Q: What does SevenNet-l3i5 (machine-learned potential) give for GeSi4 [R3m] (uniaxial strain ∥ [11-20]: -1.5%)?
A: The mean atomic volume is 20.9 Å³/atom.

Task: estimate the vdW-DF-cx result for LaNi2Ge2 [I4/mmm].
Answer: mean atomic volume 17.1 Å³/atom

Q: What does PET-OMAD-S (machine-learned potential) give for Ca5As3H [P63/mcm]?
A: The mean atomic volume is 22.1 Å³/atom.

Q: What does PBEsol give for PdPtNi6 [P4/mmm]?
A: The mean atomic volume is 11.6 Å³/atom.

Q: What does SevenNet-0 (machine-learned potential) give for Pb2ZrTiO6 [P4/mmm]?
A: The mean atomic volume is 13.8 Å³/atom.

Q: What does SevenNet-0 (machine-learned potential) give for 2H delafossite CuGaO2?
A: The mean atomic volume is 11.3 Å³/atom.
In the lab, CuGaO2 (R-3m) shows a volume of 11.32 Å³/atom (diffraction).

Task: estimate the SevenNet-l3i5 (machine-learned potential) result for GaSn [Imm2] (-1% biaxial strain in the (001) plane) (remark: doubtful: it relaxed to a cell whose proportions differ from the given one's by over 8%).
Answer: mean atomic volume 23.5 Å³/atom

Task: estimate the PBE result for Zn2PbSn [Pm] (+2% biaxial strain in the (001) plane).
Answer: mean atomic volume 23.3 Å³/atom

Q: What does r2SCAN+D4 give for AgBaLaTeO6 [F-43m]?
A: The mean atomic volume is 14.5 Å³/atom.

Q: What does GFN1-xTB (tight binding) give for PbSi5Ge5C [Cm]?
A: The mean atomic volume is 21.9 Å³/atom.

Task: estimate the MACE-MPA-0 (machine-learned potential) result for SiGe [C2/c] (at 1.5 GPa).
Answer: mean atomic volume 21.3 Å³/atom

Q: What does PBE give for Sr2TiRuO6 [I4/m]?
A: The mean atomic volume is 12.3 Å³/atom.

Q: What does r2SCAN give for TiSi2GeO8 [P-1]?
A: The mean atomic volume is 8.8 Å³/atom.

Task: estimate the PET-OMat-S (machine-learned potential) result for BaSrHf2O6 [P4/mmm] (uniaxial strain ∥ [110]: -1%) (remark: doubtful: the cells may differ in a second way, such as a distortion that only some of them made, so their differences needn't come from the stated change).
Answer: mean atomic volume 14.4 Å³/atom

Task: estimate the PBE result for NaNbOH3 [P-1] (at 6 GPa).
Answer: mean atomic volume 9.9 Å³/atom

Task: estimate the MACE-MPA-0 (machine-learned potential) result for SrPbSn2O6 [I-42m].
Answer: mean atomic volume 13.8 Å³/atom

Q: What does r2SCAN give for tetragonal K2SnCl6 [P4/mnc]?
A: The mean atomic volume is 27.9 Å³/atom.
As measured, it has a volume of 27.61 Å³/atom (diffraction).

Task: estimate the LDA result for SnO2 [P213].
Answer: mean atomic volume 19.1 Å³/atom
In experiments on SnO2 (P42/mnm), the volume is 11.97 Å³/atom (diffraction).

Task: estimate the PBEsol result for H2HgSnO4 [Pmc21] (+2% biaxial strain in the (001) plane).
Answer: mean atomic volume 11.2 Å³/atom

Q: What does MACE-MPA-0 (machine-learned potential) give for Ba3HfTi2O9 [P4mm] (uniaxial strain ∥ [001]: -3%)?
A: The mean atomic volume is 13.6 Å³/atom.

Task: estimate the GFN1-xTB (tight binding) result for Si2GeN4 [P21/m] (-2% uniaxial strain along [010]).
Answer: mean atomic volume 11.7 Å³/atom

Task: estimate the rSCAN result for 1T-PdTe2.
Answer: mean atomic volume 25.2 Å³/atom
Experimentally, it has a volume of 23.90 Å³/atom (113 K, diffraction).

Task: estimate the PBE result for W4Mo [Fmmm].
Answer: mean atomic volume 16.1 Å³/atom

Q: What does PET-OMAD-S (machine-learned potential) give for monoclinic HfO2 [P21/c]?
A: The mean atomic volume is 11.3 Å³/atom.
As measured, HfO2 (P21/c) has a volume of 11.53 Å³/atom (diffraction).

Q: What does MACE-MPA-0+D3(BJ) (machine-learned potential) give for GaAlO3 [R32]?
A: The mean atomic volume is 9.2 Å³/atom.

Task: estimate the BLYP+D3 result for Mg2Zn2S3Se [P3m1].
Answer: mean atomic volume 22.3 Å³/atom

Task: estimate the PBEsol result for HfTaNbN3 [P21/m] (-2.4% uniaxial strain along [100]).
Answer: mean atomic volume 10.7 Å³/atom

Q: What does r2SCAN give for Ta3W2C5 [R-3m] (-1.5% biaxial strain in the (0001) plane)?
A: The mean atomic volume is 10.7 Å³/atom.

Task: estimate the PBEsol result for B2 RuAl [Pm-3m].
Answer: mean atomic volume 13.2 Å³/atom
As measured, RuAl (Pm-3m) has a volume of 13.39 Å³/atom (diffraction).

Q: What does MACE-MPA-0 (machine-learned potential) give for Y3AlO6 [R-3]?
A: The mean atomic volume is 13.3 Å³/atom.

Q: What does MACE-MPA-0 (machine-learned potential) give for ilmenite-type MnGeO3?
A: The mean atomic volume is 11.1 Å³/atom.
In experiments on MnGeO3 (Pbca), the volume is 12.07 Å³/atom (diffraction).

Task: estimate the PBEsol result for Sc3Ga2N5 [R-3m].
Answer: mean atomic volume 10.5 Å³/atom